Computed values

With DFT-PBEsol, we obtain for tetragonal CuRh5Mn2 (I4/mmm) (at 16 GPa) (remark: not the ground state) a net magnetic moment of 0.0 μB per atom.
Calculations on tetragonal Zn2IrSc3 (P4/mmm) with vdW-DF-cx yield a density of states within about 0.2 eV of the Fermi level of 0.713 states/eV per atom.
With DFT-PBEsol, we obtain for monoclinic Co7V3 (C2/m) (+0.5% biaxial strain in the (100) plane) a calculated band gap of 0.0 eV.
Calculations on orthorhombic Mo3Ta5N8 (Amm2) with DFT-PBEsol (remark: without LO-TO splitting) yield a highest zone-center phonon frequency of 658 cm⁻¹.
Calculations on rhombohedral Al6Si5 (R-3c) (+1% uniaxial strain along [0001]) with DFT-HSE06 yield a lattice constant a of 11.24 Å, a lattice constant c of 11.58 Å, a density of 2.377 g/cm³, a mean distance to the nearest neighbour of 2.461 Å, a shortest distance from Si to its first shell of neighbours of 2.377 Å and a longest distance from Si to its first shell of neighbours of 2.602 Å.
Calculations on cubic PbCr (P2_13) with DFT-r2SCAN (remark: not the ground state) yield a density of states within about 0.2 eV of the Fermi level of 0.508 states/eV per atom, a spin polarisation near the Fermi level of 5.92 % and a largest spin moment on one atom of 3.984 μB.
With rVV10, we obtain for rhombohedral In3Se4 (R-3m) (-2.4% uniaxial strain along [1-100]) a volume of 26 Å³ per atom.
With N12-SX, we obtain for monoclinic AgAuC4P4 (P2/c) a calculated band gap of 1.8 eV.
Calculations on SrPdCl6 (R-3m) with rev-vdW-DF2 yield a volume of 25 Å³ per atom.
Calculations on urea (CH4N2O) (P-42_1m) with r²SCAN+D3(BJ) yield a volume of 9 Å³ per atom. As measured, it has a volume of 9.23 Å³/atom (81 K, diffraction).
Calculations on Ti3FeO6 (Cmc21) with DFT-PBEsol yield a volume of 9 Å³ per atom.
With DFT-r2SCAN, we obtain for tetragonal Al9NiRu2Cu4 (P4mm) a volume of 13 Å³ per atom.
Calculations on K2TiN2 (P-3m1) (-1.2% biaxial strain in the (0001) plane) with rev-vdW-DF2 yield a volume of 18 Å³ per atom.
With DFT-r2SCAN, we obtain for Ag2Mo2O7 (P-1) (+2% biaxial strain in the (100) plane, other dimensions held) a mean electron effective mass of 1.86 electron masses.
Calculations on Ca3Al3Sn2VO14 (P321) with DD-r²SCANH yield a calculated band gap of 4.1 eV.
With r²SCAN+rVV10, we obtain for monoclinic TaHfSeTe3 (Pm) (-1% biaxial strain in the (001) plane) a lattice constant a of 6.464 Å, a lattice constant b of 3.724 Å, a lattice constant c of 6.762 Å, a density of 8.378 g/cm³, a mean distance to the nearest neighbour of 2.713 Å and a shortest distance from Se to its first shell of neighbours of 2.621 Å.
With MACE-MPA-0 (machine-learned potential), we obtain for monoclinic Pd5CoC2 (C2) a lowest optical phonon at the zone centre (negative if imaginary) of 55.31 cm⁻¹.
With PBEsol+DMFT, we obtain for rhombohedral PbBi2FeO6 (R3) (R3 order with 29% unlike pairs) a largest lasting moment of a d shell in the paramagnet of 4.582 μB and a largest instantaneous moment of a d shell of 4.627 μB.
Calculations on monoclinic ZrHfGe2O8 (Pm) with SevenNet-l3i5 (machine-learned potential) yield a bulk modulus of 88 GPa.
Calculations on orthorhombic Pt3Ta (Pmmn) with DFT-PBEsol yield a formation energy of -0.7 eV per atom.
Calculations on monoclinic Ca5SrTe6 (C2/m) with DFT-PBEsol yield a hole mass (harmonic mean over directions) of 0.306 m_e.
Calculations on orthorhombic CoHfSi (Pnma) (+2.4% biaxial strain in the (001) plane) with DFT-r2SCAN (remark: doubtful) yield an energy relative to the unstrained cell of 15.32 meV/atom.
Calculations on orthorhombic elemental iodine with evGW0@r²SCAN yield a calculated smallest direct gap of 2.816 eV. When it is measured, the band gap is 1.3 eV.
Calculations on NaBeBi (P4/nmm) with DFT-PBEsol yield a formation energy of 0.0 eV per atom.
Calculations on triclinic C3H6N8 (P-1) (at 4 GPa) with r²SCAN+D3(BJ) yield a longest distance from C to its first shell of neighbours of 1.384 Å and a change in volume of -11.71 %.
Calculations on monoclinic C29H23OP (Cc) (at 1 GPa) with PET-OMAD-S+D3(BJ) (machine-learned potential) yield a lowest optical phonon at the zone centre (negative if imaginary) of 31.54 cm⁻¹.
With WC, we obtain for rhombohedral Sn2RbCsO3 (R-3m) (remark: doubtful: it includes the strain energy of another functional's geometry) a formation energy of -1.5 eV per atom.
With v2-sregTM, we obtain for rhombohedral iron monoaluminide (R-3m) (remark: not the ground state) a net magnetic moment of 1.1 μB per atom.
Calculations on tetragonal AlInPSb (P-4m2) (on the lattice of InGaPSb) with DFT-PBEsol yield a calculated smallest direct gap of 0.282 eV.
With MACE-MPA-0 (machine-learned potential), we obtain for tetragonal AgZrSc4 (P4/mmm) (+0.8% biaxial strain in the (001) plane) a volume of 23 Å³ per atom.
Calculations on monoclinic MoW2ZrSi4 (C2/m) with DFT-PBEsol yield a formation energy of -0.1 eV per atom.
Calculations on trigonal CoFeSe (P-3m1) with SOGGA yield a net magnetic moment of 1.3 μB per atom.